{"formula": "RuNi", "sg": "P4/nmm, #129", "xc": "GGA-PBE", "basal-plane ρλ [10⁻¹⁶ Ω m²]": 4.031, "ρ0 × λ (∥ c) [10⁻¹⁶ Ω m²]": 6.435}
{"formula": "Cu2CdSnO4", "sg": "C2/m", "case": "-1% biaxial strain in the (001) plane", "xc": "PBE+D3(BJ)", "theoretical band gap [eV]": 0.00}
{"formula": "TiSiC2", "sg": "P3m1", "xc": "r²SCAN", "remark": "doubtful", "hole eff. mass (directional harmonic avg.) [m_0]": 0.773}
{"formula": "TiAlN2", "sg": "Pmmn, #59", "measured": "Ti0.5Al0.5N (alloy): Young's modulus 450 GPa (film, sputtered coating, approximate value, residual stress -1.5 GPa)", "xc": "MACE-MPA-0 (machine-learned potential)", "Hill shear modulus [GPa]": 159.3, "Hill-averaged Young's modulus [GPa]": 393.5}
{"formula": "ordered PbZr0.5Hf0.5O3", "sg": "Pmm2, #25", "xc": "DFT-LDA", "me* [m_0]": 0.32}
{"formula": "ordered Sn0.5Ge0.5Se0.5Te0.5", "sg": "Pmm2, #25", "xc": "PET-MAD-S 1.6 (machine-learned potential)", "heat of formation [eV/atom]": -0.18}
{"formula": "NaNi2BiO4", "sg": "P4/nmm, #129", "xc": "PBE+U", "heat of formation [eV/atom]": -1.30}
{"formula": "GaS", "sg": "P-6m2", "measured": "GaS (P63/mmc): formation enthalpy -194.1 kJ/mol, or -1.006 eV/atom (298 K)", "xc": "r²SCAN", "remark": "doubtful: it includes the strain energy of another functional's geometry", "heat of formation [eV/atom]": -0.79}
{"formula": "TaVSe5", "sg": "I4mm, #107", "case": "at 1 GPa", "xc": "PET-MAD-S 1.6 (machine-learned potential)", "average volume per atom [Å³ per atom]": 36.0}
{"formula": "ordered SrHf0.5Ti0.5O3", "sg": "Amm2, #38", "case": "+1.5% biaxial strain in the (100) plane", "xc": "GGA-PBE", "average volume per atom [Å³ per atom]": 13.8}
{"formula": "ordered Ga0.5Al0.5BN2", "sg": "P3m1, #156", "case": "+1.5% biaxial strain in the (0001) plane", "xc": "MACE-MPA-0 (machine-learned potential)", "strain energy [meV per atom]": 6.161, "mean in-plane stress (negative in compression) [GPa]": 7.651}
{"formula": "AuAlSn2O6", "sg": "Pmm2, #25", "case": "at 5 GPa", "xc": "rVV10", "remark": "doubtful", "N(E) within ~0.2 eV of EF [states/eV per atom]": 0.171}
{"formula": "Zr2MoRu3Si3", "sg": "Amm2", "xc": "GGA-PBE", "N(E) within ~0.2 eV of EF [states/eV per atom]": 0.577}
{"formula": "ordered Ga0.75In0.25N", "sg": "Cm, #8", "xc": "GGA-PBE", "average volume per atom [Å³ per atom]": 12.8}
{"formula": "Ag2CuO2", "sg": "R-3m", "xc": "PET-OMat-S (machine-learned potential)", "elastic stiffness constant C44 [GPa]": 8.53, "polycrystalline Poisson's ratio ν (Hill average)": 0.415, "longitudinal wave velocity of the polycrystalline aggregate [km/s]": 4.259, "polycrystalline shear wave velocity [km/s]": 1.625, "ΘD (elastic) [K]": 236.7}
{"formula": "InGaAsSb", "sg": "Pmm2", "case": "at 3 GPa", "xc": "GGA-PBE", "a-axis length [Å]": 4.274, "b-axis lattice constant [Å]": 4.310, "c [Å]": 6.103, "calculated density [g/cm³]": 5.631, "mean nearest-neighbour (NN) spacing [Å]": 2.575, "shortest Ga–neighbor distance in the first coordination shell [Å]": 2.519}
{"formula": "Li2ZrTeO6", "sg": "R3", "xc": "r²SCAN", "me* [m_0]": 0.77}
{"formula": "ordered Hf0.5Zr0.5S2", "sg": "Pc, #7", "xc": "GGA-PBEsol", "calculated density [g/cm³]": 5.613, "mean nearest-neighbour (NN) spacing [Å]": 2.516, "a-axis length [Å]": 6.009, "b-axis lattice constant [Å]": 6.325, "c [Å]": 6.273, "conventional-cell β [deg]": 99.05}
{"formula": "α-BeBr2", "xc": "PBE+D3(BJ)", "maximum first-shell Be–neighbour separation r_max [Å]": 2.189}
{"formula": "Ni4MnCu3", "sg": "I4/mmm, #139", "xc": "GGA-PBE", "net magnetization [Bohr magnetons per atom]": 0.61}
{"formula": "Cu4SnSb10", "sg": "R3m, #160", "xc": "DFT-LDA", "remark": "without LO-TO splitting", "highest optical phonon frequency at Γ [cm-1]": 227}
{"formula": "Sc3InN4", "sg": "I4/mmm", "case": "+2% biaxial strain in the (001) plane", "xc": "GGA-PBEsol", "strain energy [meV per atom]": 10.62, "mean in-plane stress (negative in compression) [GPa]": 7.104}
{"formula": "ordered In0.5Al0.5P0.5As0.5", "sg": "R3m, #160", "case": "+2% biaxial strain in the (0001) plane", "xc": "PBEsol+D3(BJ)", "average volume per atom [Å³ per atom]": 24.1}
{"formula": "ordered ReSe0.5Te1.5", "sg": "P3m1, #156", "xc": "GGA-PBE", "N(E) within ~0.2 eV of EF [states/eV per atom]": 0.890, "spin polarization around the Fermi energy [%]": 23.96, "largest local spin magnetic moment μ_spin [μ_B]": 0.529}
{"formula": "Ti3Nb2Cr3N8", "sg": "Pm, #6", "xc": "GGA-PBE", "theoretical band gap [eV]": 0.00}
{"formula": "21R-SiC", "case": "-1.6% biaxial strain in the (0001) plane", "measured": "unstrained SiC (α, P63mc): electron mass 0.6 m_e (averaged effective mass)", "xc": "GFN1-xTB (tight binding)", "me* [m_0]": 0.57}
{"formula": "Pd3Ru3GeSi2", "sg": "P-6", "xc": "MACE-MPA-0 (machine-learned potential)", "remark": "without LO-TO splitting", "highest optical phonon frequency at Γ [cm-1]": 356}
{"formula": "Cu", "case": "at 10 GPa", "measured": "Cu (Fm-3m) at ambient pressure: volume 11.79 Å³/atom (293 K, diffraction)", "xc": "PET-MAD-S 1.6 (machine-learned potential)", "average volume per atom [Å³ per atom]": 10.7}
{"formula": "Sn5C3", "sg": "P-43m", "xc": "GGA-PBEsol", "average volume per atom [Å³ per atom]": 20.0}
{"formula": "FeI2", "sg": "P-3m1", "xc": "rev-vdW-DF2", "average volume per atom [Å³ per atom]": 30.0}
{"formula": "CdZnAsCl", "sg": "P3m1, #156", "xc": "optB88-vdW", "remark": "without LO-TO splitting", "highest optical phonon frequency at Γ [cm-1]": 244}
{"formula": "TaPtAl2", "sg": "I4/mmm, #139", "xc": "GGA-PBE", "calculated density [g/cm³]": 11.20, "mean nearest-neighbour (NN) spacing [Å]": 2.815, "a-axis length [Å]": 4.023, "c [Å]": 7.877, "average Pt-site bond length (12 nearest neighbors) [Å]": 2.825}